manganese bismuth telluride (MnBi$_2$Te$_4$) in R$\bar{3}$m, rhombohedral, 2D sheet, 1L nanosheet
functional: LDA
calculated electronic band gap: 0.35 eV
lab value: MnBi2Te4 (R-3m): band gap 0.06 eV (film, 2 layers, 7 eV laser ARPES)

In$_2$AsP in P$\bar{4}$m2, tetragonal
functional: LDA
remark: doubtful: the gap is so narrow that the bands may be crossed or inverted
calculated electronic band gap: 0.07 eV

GaBSb2 in R3m, Sn substituting for Sb (next to 3 B and 1 Ga), 1 in 14
functional: GGA-PBEsol
lattice parameter a: 3.958 Å
c: 20.17 Å
mean dopant-site bond length (CN = 4): 2.434 Å
change in cell volume per atom: -0.846 %

Ge7C in C2/m, neutral Ge vacancy (site 1 of 5), 32-atom cell
functional: GFN1-xTB (tight binding)
average DOS within approximately ±0.4 eV of the Fermi level: 0.261 states/eV per atom

B1 calcium selenide
functional: LDA
calculated electronic band gap: 1.78 eV
lab value: band gap 3.85 eV (NaCl type, single crystal, 2 K, indirect, X conduction band to Gamma valence band)

nickel monoaluminide, slab model of the (110) surface, ~10 Å thick, outermost Al replaced by Sn
functional: GGA-PBEsol
average DOS within approximately ±0.2 eV of the Fermi level: 0.544 states/eV per atom

Hf3S3TeSe2, sheet
functional: GGA-PBE
remark: doubtful: the cell and its end members may not have kept one structure
mixing enthalpy ΔH$_{mix}$ with respect to HfSTe and HfSSe in the same 2D structure: 0.898 meV atom⁻¹

L11 PtCu in R-3m, (10-10) surface, 6.3 Å film
functional: WC
average DOS within approximately ±0.2 eV of the Fermi level: 0.849 states/eV per atom